DFT results

r2SCAN+rVV10 gives SnNbS<sub>2</sub> (P6<sub>3</sub>/mmc) a V/N of 20.8 A^3/atom. In the lab, it shows a volume of 20.78 Å³/atom (diffraction).
DFT-r2SCAN predicts that the (100) surface plane of Mn<sub>2</sub>Sc<sub>3</sub>AlO<sub>8</sub> (P4<sub>3</sub>32) has an ionization potential of 4.27 eV.
DFT-r2SCAN gives Ba<sub>11</sub>As<sub>4</sub>Se<sub>5</sub> (C2) an E<sub>form</sub> of -1.82 eV atom⁻¹.
DFT-r2SCAN predicts that CsTb<sub>3</sub>Ni<sub>8</sub>As<sub>8</sub> (P4/mmm) has a compression modulus of 78 GPa.
DFT-r2SCAN predicts that zinc-blende CdS (F-43m) has a V/N of 25.4 A^3/atom. Experimentally, it has a volume of 24.81 Å³/atom (diffraction).
DFT-r2SCAN gives the (26-1) surface plane of Zr<sub>2</sub>Ni<sub>6</sub>Rh (C2/m) a WF of 4.10 eV.
a fit to the RPA's screening (on r2SCAN's bands) predicts that Ba<sub>3</sub>MgCdAs<sub>2</sub>Se<sub>2</sub> (R3m) has a range-separation parameter of the model dielectric function of 1.17 Å⁻¹.
r2SCAN+U+rVV10 predicts that MgV<sub>2</sub>O<sub>5</sub> (Cmcm) has an E<sub>form</sub> of -2.61 eV atom⁻¹.
DFT-r2SCAN predicts that Ga<sub>2</sub>Ti<sub>2</sub>Sn<sub>2</sub>O<sub>9</sub> (Pbcn) has a V/N of 13.7 A^3/atom.
DFT-r2SCAN predicts that Pd<sub>8</sub>AuAl (P4/m) has a compression modulus of 178 GPa.
r2SCAN+U predicts that Ni<sub>2</sub>SiO<sub>4</sub> (Imma) has a calculated smallest direct band-gap energy E<sub>g</sub>,dir of 3.68 eV.
evGW0 gives double perovskite Sr<sub>2</sub>AlNbO<sub>6</sub> a calculated E<sub>gap</sub> of 5.41 eV.
DFT-r2SCAN gives SrGeF<sub>6</sub> (R-3) a V/N of 12.3 A^3/atom.
DFT-r2SCAN gives CoMnN2 (I-42d) an E<sub>form</sub> of -0.25 eV atom⁻¹.
DFT-r2SCAN gives the (111) surface plane of Ca<sub>3</sub>Sn<sub>2</sub>O<sub>7</sub> (Amm2) a surface energy σ of 1.07 J/m^2.
DFT-r2SCAN gives Hg3In2O6 (P63/mcm) a magnetization M of 0.00 μB per atom.
DFT-HSE06 gives RuOsSi4 (Cmce) a calculated E<sub>gap</sub> of 1.21 eV.
DFT-r2SCAN gives Cs<sub>11</sub>Sb<sub>3</sub>O<sub>13</sub> (Pm) a V/N of 29.4 A^3/atom.
DFT-r2SCAN gives Co<sub>2</sub>IrB (Pnma) a compression modulus of 257 GPa.
DFT-r2SCAN gives the (20-1) surface of Tm2Rh3Ge5 (C2/c) a surface energy σ of 1.07 J/m^2.
DFT-r2SCAN predicts that CdTeO4 (Pbcn) has a compression modulus of 115 GPa.
r2SCAN+rVV10 predicts that Hg4(HF)(OH)4F4 (P21) has a V/N of 12.1 A^3/atom.
r2SCAN+rVV10 gives Zn4InAsSe4 (P1) a magnetization M of 0.00 μB per atom.
r2SCAN+rVV10 predicts that the (10-18) surface plane of Sr<sub>4</sub>Cd<sub>2</sub>As<sub>2</sub>Se<sub>3</sub> (P6<sub>3</sub>/mmc) has a surface energy σ of 0.77 J/m^2.
DFT-r2SCAN gives the (100) surface plane of YZrRe<sub>2</sub>Os<sub>2</sub> (Cmc2<sub>1</sub>) a WF of 4.02 eV.
r2SCAN+rVV10 predicts that La<sub>12</sub>CoNi<sub>9</sub>Ir<sub>2</sub>Al<sub>12</sub> (Pm) has a modulus of rigidity of 32 GPa and an E-modulus of 86 GPa.
r2SCAN+rVV10 gives the (0001) surface plane of 2H-TaS<sub>2</sub> a WF of 6.00 eV. In the lab, TaS2 (P63/mmc) shows a work function of 5.6 eV.
DFT-HSE06 gives Ag<sub>2</sub>In<sub>2</sub>SF<sub>6</sub> (Fd-3m) a calculated E<sub>gap</sub> of 0.97 eV.
optB86b-vdW predicts that ordered GeSe<sub>0.875</sub>S<sub>0.125</sub> (Cc) has a magnetization M of 0.00 μB per atom.
HSE06 (on a learned potential's structures, which DFT didn't relax again where its forces were small, with any size correction from that potential's own relaxations, and in HSE06's lattice) gives Mg<sub>3</sub>TeO<sub>6</sub> (Ia-3) (ion: Cu, by: interstitial, directions: 1) a HSE06 migration barrier of interstitial Cu along the lowest-energy path of 0.99 eV.
r2SCAN+U gives Sr<sub>2</sub>IrVO<sub>6</sub> (I4/m) a ρ of 7.29 g/cm3.
DFT-r2SCAN predicts that Tl<sub>2</sub>Ta<sub>4</sub>O<sub>11</sub> (C222<sub>1</sub>) has a ρ of 9.95 g/cm3, an energy relative to competing phases of 31 meV per atom and a crystal binding energy relative to isolated atoms of 6.66 eV atom⁻¹.